[OFR2] Zr2GaSb3 (P-4m2): DOS within ~0.2 eV of EF = 0.350 states/eV per atom
[DFT-HSE06] TiCu3Al2 (P4/mmm): E_form = -0.23 eV/atom
[GFN1-xTB (tight binding)] zinc-blende AlP: mean atomic volume = 21.5 Å3/atom
[DFT-HSE06] Ti2NP (R3m): DOS within ~0.2 eV of EF = 0.100 states/eV per atom
[PET-MAD-S 1.6 (machine-learned potential)] Na4BaP2 (R-3m): Voigt–Reuss–Hill shear modulus = 20.74 GPa, Young's modulus E in the Hill approximation = 50.89 GPa, elastic constant C11 = 67.86 GPa, elastic constant C12 = 22.14 GPa, elastic constant C13 = 11.87 GPa, elastic constant C33 = 55.28 GPa
[DFT-r2SCAN] TaAgZnIn (P4mm): DOS within ~0.2 eV of EF = 0.286 states/eV per atom, Fermi velocity averaged over the Fermi surface = 6.091 10⁵ m/s
[DFT-HSE06] CuZn2Ga (P6_3/mmc): theoretical electronic band gap = 0.00 eV
[HSEsol] InAl7N5As3 (Pm) (remark: doubtful: the gap is so narrow that the bands may be inverted): electron band mass = 0.25 m0
[DFT-HSE06] RuSe2 (P4_2/mnm): theoretical electronic band gap = 0.00 eV; vs measured: RuSe2 (Pa-3): band gap = 0.9 eV
[DFT-r2SCAN] Mg3Zn3S2Se2Te2 (P1): maximum zone-centre phonon frequency ω_max of the modelled cell = 350.6 cm⁻¹, energy relative to the composition-weighted average of Zn3SSeTe and Mg3SSeTe in their Cm forms = 32.05 meV atom⁻¹
[vdW-DF-C09] ScCuO2 (C2/m): mean atomic volume = 12.6 Å3/atom; vs measured: ScCuO2 (P63/mmc): volume = 12.79 Å³/atom (300 K, diffraction)
[r2SCAN+D3(BJ)] InGaSSe (P63mc), +1.5% shear strain between [1-100] and [0001]: lowest zone-center optical phonon frequency (negative if imaginary) = 17.65 cm⁻¹